Calculated properties

* delafossite ScCuO2 in R-3m: DD-PBE0 calculated smallest direct gap 3.684 eV [observed: optical gap = 3.88 eV (3-layer polytype, powder, UV-vis absorption spectra)]
* CsKSe in P4/nmm, in the CsTlSe lattice: HSE06 hybrid DFT calculated smallest direct gap 2.952 eV, hole mass (harmonic mean over directions) 1.599 m_e, median energy of the optical transitions 6.445 eV
* Sr2AuBiO6 in C2/m: HSE06 hybrid DFT calculated smallest direct gap 3.129 eV, hole mass (harmonic mean over directions) 2.443 m_e
* Nb2Rh2TlSb in I-42d: HSE06 hybrid DFT calculated smallest direct gap 0.960 eV, shear modulus (Hill average) 67.30 GPa, Young's modulus (Hill average) 178.8 GPa, elastic constant C11 260.5 GPa, elastic constant C12 129.2 GPa, elastic constant C13 130.4 GPa
* C6H16O14 in P-1, at 0.5 GPa: evGW0@r2SCAN calculated smallest direct gap 8.594 eV
* C2H4N4 in P21/c, at 0.5 GPa: HSE06+D3(BJ) calculated smallest direct gap 6.248 eV, hole mass (harmonic mean over directions) 5.491 m_e
* CsCuF6 in R-3: r2SCAN+rVV10+SOC calculated smallest direct gap 1.359 eV
* HfTi4S10 in P-3m1: HSE06+D3(BJ) calculated smallest direct gap 1.288 eV
* Cd2AlBiO6 in R3, in the Cd2GaBiO6 lattice: GW (G₀W₀@r2SCAN) calculated smallest direct gap 1.583 eV
* Li2HfZr3N6 in Cm, at p = 6 GPa: TM calculated smallest direct gap 1.917 eV
* WSe2 in P-6m2, +3.6% [11-20]/[1-100] shear strain: DFT-LDA calculated smallest direct gap 1.522 eV [observed: unstrained WSe2 (P63/mmc): smallest direct gap = 1.62 eV (300 K, piezoreflectance)]
* zircon-type LuVO4, [110] axis strained uniaxially by -0.5%: HLE16 calculated smallest direct gap 2.850 eV [observed: unstrained LuVO4 (I41/amd): band gap = 3.79 eV (normal-incidence reflectance maximum)]
* CuInSiTe4 in I-4: DD-RSH-CAM calculated smallest direct gap 1.998 eV
* Mg2HgSe2Te in Cm: CAM-B3LYP calculated smallest direct gap 4.545 eV
* S in Pnnm, -3% biaxial strain parallel to (001): DFT-LDA calculated smallest direct gap 1.976 eV
* BaBiCuTe2Se in Cmc2_1: MS1 calculated smallest direct gap 0.722 eV
* BaAu2P4 in Fddd, at p = 2 GPa: r2SCAN meta-GGA calculated smallest direct gap 0.884 eV
* W3S2Se4 in P3m1, +1.5% uniaxial strain along [11-20]: HSE06+D3 calculated smallest direct gap 1.156 eV, hole mass (harmonic mean over directions) 0.792 m_e, energy relative to the unstrained cell 2.413 meV/atom, uniaxial stress, positive in tension 3.050 GPa
* LiSr2AgO4 in P4/mmm: HSE06 hybrid DFT calculated smallest direct gap 2.406 eV, hole mass (harmonic mean over directions) 0.987 m_e
* C3S8 in P-1: HSE06+D3(BJ) calculated smallest direct gap 2.552 eV
* AuCl3 in P21/c, -1.5% uniaxial strain along [100]: PBEsol+D3(BJ) calculated smallest direct gap 1.360 eV
* Mg6O5Se in C2/m: DD-RSH-CAM calculated smallest direct gap 5.281 eV
* GeH3BCl5NSi in P2_1/m, at p = 1 GPa: GW (G₀W₀@r2SCAN) calculated smallest direct gap 7.835 eV
* Cs4Ag2PAs in Amm2, -0.8% biaxial strain parallel to (100): HSE06 hybrid DFT calculated smallest direct gap 1.647 eV, energy relative to the unstrained cell 0.483 meV/atom, mean in-plane stress, positive in tension -0.257 GPa
* AlIn3Br12 in C2, +2.4% biaxial strain in the (100) plane: sX-LDA calculated smallest direct gap 3.418 eV
* BaSnO3 in R-3, at p = 10 GPa: QSGW calculated smallest direct gap 6.518 eV [observed: BaSnO3 (Pm-3m) at ambient pressure: smallest direct gap = 3.5 eV (single crystal, onset of direct absorption, approximate, ellipsometry)]
* tetragonal CaTiO3 in I4/mcm, +0.75% uniaxial strain along [110]: evGW0@r2SCAN calculated smallest direct gap 4.414 eV [observed: unstrained CaTiO3 (orthorhombic perovskite, Pnma): smallest direct gap = 3.5 eV (Gamma-Gamma, approximate)]
* YAlCl6 in C2, (001) in-plane biaxial strain of +2%, no out-of-plane cell relaxation: B3LYP calculated smallest direct gap 6.155 eV
* KHCl2 in R-3m, in the KHBr2 lattice: AM05 calculated smallest direct gap 5.277 eV
* In2Ga3Al3As8 in P3m1: DFT (PBEsol) calculated smallest direct gap 0.290 eV
* Cs3TaO2S2 in Imm2: PBEsol+U calculated smallest direct gap 3.181 eV
* GaP in R-3m, +4.5% [11-20]/[1-100] shear strain: PBE0@PBE calculated smallest direct gap 2.442 eV [observed: unstrained GaP (zincblende, F-43m): smallest direct gap = 2.78 eV (300 K)]